Simulation summary

With r2SCAN, we obtain for RuZr<sub>3</sub> (I-42m, #121) an average volume per atom of 20.6 Å³/atom.
With r2SCAN, we obtain for Th2C3 (I-43d) an average volume per atom of 15.7 Å³/atom.
Calculations on GaMnSr<sub>2</sub>O<sub>5</sub> (Ima2, #46) with r2SCAN yield an average volume per atom of 13.3 Å³/atom. Experimentally, it has a volume of 13.39 Å³/atom (diffraction).
With r2SCAN, we obtain for X1-Er<sub>2</sub>SiO<sub>5</sub> an average volume per atom of 12.1 Å³/atom. Experimentally, it has a volume of 12.28 Å³/atom (diffraction).
Calculations on Cd<sub>2</sub>NaBO<sub>4</sub> (I-42m, #121) with HSE06 yield an average volume per atom of 12.3 Å³/atom.
With PBEsol, we obtain for TiY<sub>8</sub>N<sub>6</sub> (R-3, #148) an average volume per atom of 17.1 Å³/atom.
With r²SCAN+rVV10, we obtain for V<sub>3</sub>Te<sub>4</sub> (C2/m, #12) an average volume per atom of 23.9 Å³/atom. In experiments on V3Te4 (C2/m), the volume is 22.29 Å³/atom (diffraction).
Calculations on Rh<sub>2</sub>MgP (Cmcm, #63) with r2SCAN yield an average volume per atom of 14.2 Å³/atom.
With r²SCAN+U, we obtain for Cu<sub>2</sub>VO<sub>7</sub>As (Cm, #8) an average volume per atom of 12.4 Å³/atom.
With HSE06, we obtain for Nb<sub>2</sub>Sr<sub>4</sub>O<sub>9</sub> (P6<sub>3</sub>/m, #176) an average volume per atom of 15.6 Å³/atom.
With r²SCAN+rVV10, we obtain for Sc<sub>3</sub>Se<sub>3</sub>S (Pm-3m, #221) an average volume per atom of 21.4 Å³/atom.
Calculations on V<sub>2</sub>ZrO<sub>4</sub> (Cmmm, #65) with r²SCAN+U yield an average volume per atom of 11.8 Å³/atom.
Calculations on half-Heusler IrZrSb with r2SCAN yield an average volume per atom of 21.1 Å³/atom.
Calculations on Pd<sub>12</sub>Th<sub>3</sub>Dy (P4/mmm, #123) with r2SCAN yield an average volume per atom of 18.0 Å³/atom.
With r2SCAN, we obtain for CuHfGe<sub>2</sub> (P4/nmm, #129) an average volume per atom of 16.1 Å³/atom.
Calculations on TaCrO<sub>4</sub> (I4<sub>1</sub>md, #109) with r2SCAN yield an average volume per atom of 10.9 Å³/atom.
With r²SCAN+rVV10, we obtain for H<sub>3</sub>O<sub>2</sub> (C2/c, #15) an average volume per atom of 7.6 Å³/atom.
Calculations on LaNi4Au8 (I4/mmm) with r2SCAN yield an average volume per atom of 16.6 Å³/atom.
With r2SCAN, we obtain for Zr<sub>3</sub>HfN<sub>2</sub> (Amm2, #38) an average volume per atom of 15.9 Å³/atom.
With r²SCAN+rVV10, we obtain for Sr4Se3 (R-3m) an average volume per atom of 34.3 Å³/atom.
Calculations on HgMgSe<sub>2</sub> (I-42d, #122) with r²SCAN+rVV10 yield an average volume per atom of 27.4 Å³/atom.
Calculations on TiAgLaO<sub>4</sub> (P4/nmm, #129) with HSE06 yield an average volume per atom of 13.3 Å³/atom. Measurements on it find a volume of 13.31 Å³/atom (diffraction).
Calculations on MgFeAl6Si2O12(BO3)2 (Pmc21) with r²SCAN+U yield an average volume per atom of 11.0 Å³/atom.
With r2SCAN, we obtain for antiperovskite TlY<sub>3</sub>C an average volume per atom of 23.7 Å³/atom.